Compound & Space group & expt. & Functional & Computed band gap [eV] \\
\hline
Zr$_2$Nb$_2$C$_3$ & P4/mmm & - & r2SCAN & 0.00 \\
Zr$_3$BeN & Cmcm & - & r2SCAN & 0.00 \\
chalcopyrite AgAlS$_2$ & - & band gap 3.13 eV (chalcopyrite) & DD-RSH-CAM with spin-orbit coupling & 3.85 \\
MgPtO3 & R-3 & - & HSE06 & 3.84 \\
Y$_2$Zr$_2$O$_7$ & Fd$\bar{3}$m & - & G0W0 with spin-orbit coupling & 4.94 \\
GaS & R$\bar{3}$m & GaS (3-layer polytype, R-3m): band gap 2.55 eV (film, room-temperature photoluminescence) & G0W0 with spin-orbit coupling & 2.65 \\
BaY$_2$Si$_3$O$_{10}$ & P2$_1$/m & - & PBE0 & 7.41 \\
MnGaAl2 & P42/mnm & - & r2SCAN & 0.00 \\
Ag$_2$CdGeS$_4$ & Pna2$_1$ & band gap 2.32 eV (orthorhombic, Pna2_1) & HSE06 & 2.02 \\
Pb$_2$ZrTiO$_6$ & P4mm & - & r²SCANh & 3.52 \\
YAlTeO$_6$ & P312 & - & r2SCAN & 4.35 \\
Cd4OSe3 & P-43m & - & HSE06 & 0.77 \\
Cs$_2$SnSb$_2$S$_6$ & P$\bar{3}$ & - & r²SCAN+rVV10 & 1.49 \\
Ag$_2$HgGeSe$_2$S$_2$ & C2 & - & HSE06 & 1.22 \\
Y$_2$OsC$_2$ & Pnma & - & r2SCAN & 0.00 \\
InGa$_3$Se$_4$ & P6$_3$mc & - & HSE06 & 1.68 \\